Simulation summary

Li4MnCo3O8 [R-3m, rhombohedral], ε_biax = -3% in the (0001) plane, all other strains zero; HSE06; magnetic moment: 0.12 μB/atom
CoCu [P-6m2]; PBE; magnetic moment: 0.78 μB/atom
Sr3CaMn4O12 [C2, monoclinic]; r2SCAN; magnetic moment: 0.60 μB/atom
half-Heusler MnPtSn [F-43m, cubic], +2% biaxial strain parallel to (111); LAK; magnetic moment: 1.26 μB/atom [experiment: unstrained MnPtSn (F-43m): net moment = 1.14 μB/atom]
Ni3Fe [Fm-3m, cubic]; BLYP; magnetic moment: 1.11 μB/atom [experiment: Ni3Fe (Pm-3m): saturation moment per atom = 1.183 μB (magnetic induction)]
VGa3 [Pm-3n, cubic], pressurized to 15 GPa; PBEsol (remark: not the ground state; doubtful); magnetic moment: 0.10 μB/atom
FeZnGeO4 [Pnma, orthorhombic]; PBE+U; magnetic moment: 0.00 μB/atom
VFeN2 [P-4m2, tetragonal], uniaxial strain ∥ [100]: -2%; r2SCAN; magnetic moment: 0.76 μB/atom
Co10NiCu [P3m1, trigonal], ε_biax = +1.6% in the (0001) plane, all other strains zero; PBE (remark: doubtful); magnetic moment: 1.47 μB/atom
Cr2MoN3 [Immm, orthorhombic]; LDA; magnetic moment: 0.67 μB/atom
Sr2RuSnO6 [I4/m, tetragonal], uniaxial strain ∥ [100]: -1.2%; PBE (remark: not the ground state); magnetic moment: 0.20 μB/atom
MgCrPBr [Pmm2]; revPBE; magnetic moment: 1.00 μB/atom